First-principles data

TiSi₅C₆ in P3m1, trigonal
functional: HSE06
calculated band gap E_g: 1.71 eV

Ca₂HfZrGe₂O₁₀ in P-1, triclinic
functional: HSE06
remark: doubtful: the cells may differ in a second way, such as a distortion that only some of them made, so their differences needn't come from the stated change
calculated band gap E_g: 5.70 eV

FrNbN₂ in Fd-3m, cubic
functional: M08-SO
calculated band gap E_g: 4.71 eV

SrCa5O6 in C2/m, -1.5% biaxial strain in the (001) plane, other dimensions held
functional: HSE06
calculated band gap E_g: 5.17 eV

Pt4Te4SSe3 in Cm
functional: HSE06
calculated band gap E_g: 0.00 eV

Cd₃Te₂Cl₂ in I2₁3, cubic, keeping the Hg₃Te₂Cl₂ lattice
functional: HSE06
calculated band gap E_g: 2.36 eV

ScGaN2 in Pmn21, on the lattice of ScInN2
functional: HSE06
calculated band gap E_g: 2.94 eV

MgNiIn in I4mm, tetragonal, keeping the MgPtIn lattice
functional: PBEsol+DMFT
calculated band gap E_g: 0.00 eV

chalcopyrite MgSiN2 in I-42d, +1.5% uniaxial strain along [110]
functional: PBEsol0
calculated band gap E_g: 5.41 eV
expt.: unstrained MgSiN2 (wurtzite-type superstructure, orthorhombic, Pna21): band gap = 5.6 eV (powder, X-ray absorption and emission spectroscopy)

cinnabar (HgS) in P3221
functional: B3LYP
calculated band gap E_g: 2.51 eV
expt.: band gap = 2.03 eV (α, direct)

GeClBr in Pnma
functional: PBE0-1/3
calculated band gap E_g: 4.83 eV

TiPdNiAl in F-43m, cubic
functional: BLYP
calculated band gap E_g: 0.00 eV

SnSi₃ in Cm, monoclinic, keeping the GeSi₃ lattice
functional: HISS
calculated band gap E_g: 0.81 eV

Co3N in P6322, +1.5% uniaxial strain along [0001], other dimensions held
functional: r2SCAN
calculated band gap E_g: 0.00 eV

RbLi2BiCl6 in R-3
functional: DD-r2SCANH
calculated band gap E_g: 6.48 eV

Na₂LaBiTeS₃ in Pm, monoclinic, under uniaxial strain of +0.5% in the [001] direction
functional: HSE06
calculated band gap E_g: 2.46 eV

Li₃ReO₄ in I-42m, tetragonal, at a pressure of 5 GPa
functional: evGW0@r2SCAN
calculated band gap E_g: 2.72 eV

Ag₄NiAu in P4/mmm, tetragonal
functional: HSE06
calculated band gap E_g: 0.00 eV

2H-YCuO₂, -0.8% biaxial strain parallel to (10-10)
functional: HSE06
calculated band gap E_g: 3.93 eV
expt.: unstrained YCuO2 (phase not stated): optical gap = 3.5 eV

Ti5Mo in P-1
functional: WC
calculated band gap E_g: 0.00 eV

TaAs in Immm, orthorhombic, keeping the TaSi lattice
functional: optB88-vdW
calculated band gap E_g: 0.00 eV

MgIr3 in Imm2, -0.75% biaxial strain in the (001) plane
functional: vdW-DF-cx
calculated band gap E_g: 0.00 eV

K₃H₃Br₂ClI₃ in P1, triclinic
functional: PBEsol
calculated band gap E_g: 3.92 eV

Pd₂Cu in P6₃/mmc, hexagonal
functional: PBEsol+DMFT
calculated band gap E_g: 0.00 eV